Computed values

| Crystal | Symmetry | lab value | Functional | Remark | ΔHf [eV/atom] |
|---|---|---|---|---|---|
| La2NiZnSb4 | P-4m2, No. 115 | - | PBE | - | -0.69 |
| Bi3Fe2NiO9 | C2/m | - | PBE+U | - | -1.52 |
| Hf6C5N | P-3m1, No. 164 | - | PW91 | doubtful: it includes the strain energy of another functional's geometry | -1.18 |
| Mo3Pt | Pm-3m, No. 221 | - | r2SCAN | - | -0.08 |
| Fe2Pt2Ni3 | I4/mmm, No. 139 | - | PBE | - | -0.06 |
| GaBP2 | P-6m2, No. 187 | - | LDA | - | 0.58 |
| HfNb2WN4 | Pmm2, No. 25 | - | PET-MAD-S 1.6 (machine-learned potential) | - | -1.18 |
| NaZnHCl2 | Pmmm, No. 47 | - | PBEsol | - | -0.96 |
| In5Ga3P3Sb5 | Pm, No. 6 | - | PET-OMAD-S (machine-learned potential) | - | -0.10 |
| platinum monogermanide | I-4m2, No. 119 | PtGe (Pnma): formation enthalpy = -90.79 kJ/mol (direct synthesis calorimetry) | r2SCAN | - | -0.03 |
| SrCaTe2 | R-3m, No. 166 | - | MACE-MPA-0 (machine-learned potential) | - | -1.72 |
| InGaN2 | P3m1, No. 156 | - | PBE+D3 | doubtful: it includes the strain energy of another functional's geometry | -0.29 |
| SrVO2Se | P4/mmm, No. 123 | - | LDA | - | -2.13 |
| AgNdO2 | I41/amd, No. 141 | - | MACE-MPA-0 (machine-learned potential) | - | -2.19 |
| Rh6PbGe | P-6m2, No. 187 | - | r2SCAN | doubtful: it includes the strain energy of another functional's geometry | -0.06 |
| Cs2HfTiBr6 | P-3m1 | - | PET-OMat-S (machine-learned potential) | - | -1.48 |
| β-diantimony tritelluride | - | Sb2Te3 (R-3m): formation enthalpy = -56.49 kJ/mol, or -0.1171 eV/atom (273 K, metal solution calorimetry) | PBE+D3(BJ) | - | -0.08 |
| cubic perovskite potassium cadmium trifluoride | - | - | PBEsol | - | -2.40 |
| MnFePt6 | P4/mmm | - | optB86b-vdW | doubtful: it includes the strain energy of another functional's geometry | -0.24 |
| Al2B2N3P | P3m1, No. 156 | - | r2SCAN+D3(BJ) | doubtful | -0.41 |
| Li7VAs4 | C2/c, No. 15 | - | PET-OMat-S+D3(BJ) (machine-learned potential) | - | -0.66 |
| CdCo3O4 | P-4m2, No. 115 | - | LDA | not the ground state; doubtful: it includes the strain energy of another functional's geometry | -0.86 |
| MnNiSi | Pnma, No. 62 | - | MACE-MPA-0 (machine-learned potential) | - | -0.52 |
| TlGaBi2 | P4/mmm, No. 123 | - | PBE | - | 0.07 |